First-principles data

compound	space group	case	method	remark	result	expt.
tetragonal ordered ZnTe0.25S0.75	I-42m	spin polarization neglected	r2SCAN	-	ρ 4.67 g cm⁻³; cohesive energy 2.96 eV atom⁻¹	-
Yb2MgF6	P21/c	-	r2SCAN	-	V/N 12.8 Å³ per atom	-
hexagonal CoSi	P-62m	-	r2SCAN	-	V/N 12.3 Å³ per atom	-
monoclinic Ba5F6Sb2Te5	Cm	-	HSE06 with spin-orbit coupling	-	energy gap E_g from the HSE06 hybrid functional with spin–orbit interaction 0.35 eV; VBM spin splitting (HSE06) 0.000 meV; Rashba parameter at the valence band maximum (HSE06) 0.00 eV Å; conduction-band-edge spin splitting calculated with HSE06 163 meV; uniaxial spin fraction at the CB edge (HSE06) 100 %; overall single-axis fraction of the CBM spin texture (HSE06) 100 %	-
tetragonal BrOTb	P4/nmm	-	r²SCAN+rVV10	-	ρ 7.02 g cm⁻³; ΔE vs. competing phases -125 meV atom⁻¹	-
monoclinic Br2NbSe2	C2/m	-	r²SCAN+D4, averaged at 300 K	-	direction-averaged hole mass 2.16 mₑ	-
hexagonal ClOTl3	P63/mmc	-	DD-r²SCANH with spin-orbit coupling	-	calculated band gap E_g 2.39 eV	-
beta-GeS2	P21/c	-	r²SCAN+rVV10	-	V/N 25.8 Å³ per atom	volume = 25.78 Å³/atom (diffraction)
monoclinic Cl4CuSc	P2/c	-	r²SCAN+D4	-	V/N 23.0 Å³ per atom	-
monoclinic Ho2MgO6Ti	P21/m	-	HSE06	4f levels left out	calculated band gap E_g 4.82 eV	-
high-temperature cubic ClKO4	-	-	HSE06	-	calculated band gap E_g 7.22 eV	ClKO4 (Pnma): band gap = 6.0 eV (approximate value)
cubic Au5La	F-43m	-	PBEsol	-	phonon-limited electrical resistivity at 300 K in the lowest-resistivity direction 46.38 μΩ-cm; electrical resistivity anisotropy ratio (max/min) 1.00; phonon contribution to the electrical resistivity at 77 K (Ziman formula) 10.66 μΩ-cm; phonon-limited (1/ρ)(dρ/dT) at T = 300 K 0.339 % per K; electron momentum relaxation time at 300 K (Drude model) 8.1 fs; DFT-PBEsol intraband plasma frequency 3.61 eV	-
trigonal F6KLiSi	P-31c	-	r²SCAN+rVV10	-	ρ 2.62 g cm⁻³; ΔE vs. competing phases 20 meV atom⁻¹; cohesive energy 4.83 eV atom⁻¹	-
LiAu2Ga	Fm-3m	-	r²SCAN, from the optical spectrum	-	plasma frequency of the conduction electrons 8.43 eV	-
r-BN	R3m	-	HSE06	-	calculated band gap E_g 5.44 eV	optical gap = 5.95 eV (3-layer polytype, 8 K, micro-photoluminescence)
monoclinic Cl5LiZn2	P21	-	r²SCAN+rVV10	-	max. k_t² 6.4 %; maximum longitudinal piezoelectric coefficient d_33 12.9 pC/N; maximum longitudinal piezoelectric constant e_33 0.29 C/m2; maximum e31,f 0.25 C/m2; largest g_33 over all crystal orientations 280.0 mV m/N; highest thin-film figure of merit for energy harvesting (e31,f²/ε) 1.3 GPa	-
tetragonal Ni2SnZr2	P4/mbm	-	r2SCAN	-	formation energy -0.59 eV atom⁻¹	-
tetragonal Ac2BiPo	P4/mmm	-	anisotropic Eliashberg theory in PBEsol	-	superconducting transition temperature from anisotropic Eliashberg theory 0.0 K	-
tetragonal AuLuTe2	P-421m	-	HSE06	-	calculated band gap E_g 0.85 eV	-
trigonal Mg3Sb	P-3m1	spin polarization neglected	r2SCAN	-	ρ 3.18 g cm⁻³; density of states at the Fermi energy 0.296 per eV per atom	-
monoclinic AlCl4I	C2	-	HSE06	-	calculated direct band gap 3.00 eV	-
hexagonal CaPt2Si	P6222	-	r2SCAN	-	formation energy -1.07 eV atom⁻¹	-
tetragonal AlCuS4Zn2	I-4	-	HSE06	-	calculated band gap E_g 3.05 eV	-
orthorhombic B2LaN3	Cmc21	-	r2SCAN	-	formation energy -1.47 eV atom⁻¹	-
rhombohedral Be4C3V	R-3m	-	r2SCAN	the magnetic order is undecided	maximum on-site magnetic moment 0.63 μB; μ_0M 0.14 T; abs((N_↑ − N_↓)/(N_↑ + N_↓)) at E_F 11 %; energetic preference for ferromagnetism over the lowest-lying alternative ordering 1 meV per magnetic atom	-
orthorhombic CKN	Pmmn	-	r2SCAN	-	formation energy -0.38 eV atom⁻¹	CKN (Fm-3m): formation enthalpy = -113 kJ/mol (298 K)
SrCu2Si2	I4/mmm	-	r²SCAN+rVV10	-	formation energy -0.39 eV atom⁻¹	-
infinite-layer FeO2Sr	-	-	r2SCAN	-	V/N 13.7 Å³ per atom	volume = 13.84 Å³/atom (diffraction)
trigonal Al2Cu2Zn	P-3m1	-	PBEsol	-	V/N 14.3 Å³ per atom	-
antifluorite Na2S	-	-	a symmetry test for piezoelectricity	-	largest shear piezoelectric strain constant 0.0 pC/N	-
Pd6SiTe2	P-62m	-	PBE	-	formation energy -0.42 eV atom⁻¹	-
orthorhombic B4MgOs	Pbam	-	r2SCAN	-	58.4 nm reflectivity calculated with time-dependent DFT 30.4 %; 30.4 nm reflectivity calculated with time-dependent DFT 0.92 %; attenuation length at a wavelength of 58.4 nm from time-dependent DFT 8.8 nm; attenuation length at a wavelength of 30.4 nm from time-dependent DFT 32.5 nm	-